## CsRbCa2P2 (space group No. 99)
r²SCAN results
orientationally averaged effective hole mass (harmonic average): 0.951 m_0

## CaZnSn (space group No. 129)
MS2 results
density of states within about 0.2 eV of the Fermi energy: 0.204 states/eV per atom

## NaYRuH6 (space group F-43m)
r²SCAN results
computed direct band gap: 2.960 eV

## Cs2TiCl4Br2 (space group No. 12), fixed Cs2HfCl4Br2 cell
r²SCAN results
static εr: 8.4

## bromine (Br) (space group No. 166)
PET-MAD-S 1.6+D3(BJ) (machine-learned potential) results
volume per atom: 33.3 A^3/atom
observed: Br (Cmce): volume = 32.57 Å³/atom (123 K, diffraction)

## CsGeSbCl6 (space group No. 149), fixed CsGeSbBr6 cell
r²SCAN results
average nearest-neighbor distance: 2.827 Å
⟨d⟩ from the Cl site to its 2 NNs: 2.720 Å

## zincblende aluminum nitride, -0.5% uniaxial strain parallel to [111]
PBEsol results
computed VBM–CBM gap: 3.14 eV
observed: unstrained AlN (zinc blende, F-43m): band gap = 5.34 eV (indirect)

## Ti2AlC (space group R-3m)
rev-vdW-DF2 results
formation energy: -0.74 eV per atom

## In2PBi (space group No. 160)
r²SCAN results
lowest optical-branch frequency at the BZ center (negative for an imaginary mode): 20.42 cm-1

## Lu2Sc2S4Br3Cl (space group No. 42)
r2SCAN+D3(BJ) results
formation energy: -2.34 eV per atom

## Co3ZnAl2 (space group No. 123)
SCAN results
remark: doubtful: it includes the strain energy of another functional's geometry
formation energy: -0.44 eV per atom

## NaSnP (space group No. 160)
PBEsol results
lowest optical-branch frequency at the BZ center (negative for an imaginary mode): 97.36 cm-1